* Sr<sub>4</sub>Cu<sub>4</sub>AsPBi<sub>2</sub> [No. 187]: PET-MAD-S 1.6 (machine-learned potential) formation enthalpy -0.8 eV/atom
* As5P3 [P1], P1 order with 75% unlike pairs: MS2 (remark: doubtful: it includes the strain energy of another functional's geometry) formation enthalpy 0.1 eV/atom
* Cd<sub>3</sub>Mg<sub>5</sub>Te<sub>8</sub> [No. 160]: PET-MAD-S 1.6 (machine-learned potential) formation enthalpy -0.9 eV/atom
* Cs<sub>2</sub>MgSnP<sub>2</sub> [No. 115]: PET-OMat-S (machine-learned potential) formation enthalpy -0.4 eV/atom
* CoCu<sub>6</sub> [No. 69]: DFT (PBEsol) formation enthalpy 0.1 eV/atom
* Ta8Nb2Pd [C2/m]: PET-OMat-S (machine-learned potential) formation enthalpy -0.1 eV/atom
* SrZrTi2O7 [C2]: revTPSS formation enthalpy -3.1 eV/atom
* CoPd<sub>2</sub>PtTe<sub>6</sub> [No. 148]: optB86b-vdW (remark: doubtful: it includes the strain energy of another functional's geometry) formation enthalpy -0.3 eV/atom
* Li<sub>3</sub>PO<sub>4</sub> [No. 215]: RPA@r2SCAN formation enthalpy -2.6 eV/atom [measured: Li3PO4 (Pmn21): formation enthalpy = -2096 kJ/mol (powder, 298.15 K, evaluated thermochemical data)]
* Fe3Pt2Pd3 [P-4m2]: WC (remark: doubtful: it includes the strain energy of another functional's geometry) formation enthalpy -0.1 eV/atom
* Na2HgBr4 [Cmmm]: DFT-LDA (remark: doubtful: it includes the strain energy of another functional's geometry) formation enthalpy -1.3 eV/atom
* CsRbCu<sub>2</sub>SSe [No. 38]: r2SCAN meta-GGA formation enthalpy -0.9 eV/atom
* Ce<sub>2</sub>RhGe [No. 11]: MACE-MPA-0 (machine-learned potential) formation enthalpy -0.8 eV/atom
* KTlZn<sub>2</sub>As<sub>2</sub> [No. 164]: DFT (PBEsol) formation enthalpy -0.2 eV/atom
* Mo<sub>2</sub>NbGe<sub>2</sub> [No. 127]: AM05 (remark: doubtful: it includes the strain energy of another functional's geometry) formation enthalpy -0.1 eV/atom
* Sr3RuSe6 [R-3c]: MS-PBEl (remark: doubtful: it includes the strain energy of another functional's geometry) formation enthalpy -1.0 eV/atom
* Sn<sub>2</sub>GeSSe<sub>5</sub> [No. 156]: r2SCAN+rVV10 formation enthalpy -0.3 eV/atom
* InGaP<sub>2</sub> [No. 160], R3m ordering, 25% unlike pairs: SCAN+rVV10 (remark: doubtful: it includes the strain energy of another functional's geometry) formation enthalpy -0.3 eV/atom
* ZrTaPd<sub>8</sub> [No. 65]: HSE06 hybrid DFT formation enthalpy -0.3 eV/atom
* SrMgF<sub>4</sub> [No. 63]: PET-MAD-S 1.6 (machine-learned potential) formation enthalpy -4.0 eV/atom
* VCr<sub>2</sub>InB<sub>4</sub> [No. 47]: MS1 formation enthalpy -0.3 eV/atom
* MgRuIrSn [No. 216]: DFT-LDA formation enthalpy -0.3 eV/atom
* Mg3Mn3Se2Te4 [P3m1]: SevenNet-0 (machine-learned potential) formation enthalpy -0.6 eV/atom
* Hg₅SnSTeSe₄ [Cm, No. 8]: DFT (PBEsol) formation enthalpy -0.2 eV/atom
* Ag<sub>8</sub>Pb [No. 139]: SOGGA11 formation enthalpy 0.0 eV/atom
* Co<sub>2</sub>Pd<sub>2</sub>GeSi [No. 99]: TM formation enthalpy -0.2 eV/atom
* LiLaS<sub>2</sub> [No. 166]: MACE-MPA-0+D3(BJ) (machine-learned potential) formation enthalpy -2.0 eV/atom
* AlCu<sub>7</sub> [No. 10]: DFT (PBEsol) formation enthalpy -0.1 eV/atom
* Mn<sub>4</sub>AgC<sub>2</sub>As [No. 187]: BEEF-vdW formation enthalpy 0.0 eV/atom
* Co<sub>2</sub>PdFe<sub>4</sub> [No. 107]: r2SCAN meta-GGA (remark: doubtful: it includes the strain energy of another functional's geometry) formation enthalpy -0.1 eV/atom
* Na<sub>8</sub>Ba<sub>2</sub>Bi<sub>3</sub>Sb [No. 6]: r2SCAN meta-GGA (remark: doubtful: it includes the strain energy of another functional's geometry) formation enthalpy -0.7 eV/atom
* YPt<sub>2</sub>Al [No. 194]: BLYP formation enthalpy -1.3 eV/atom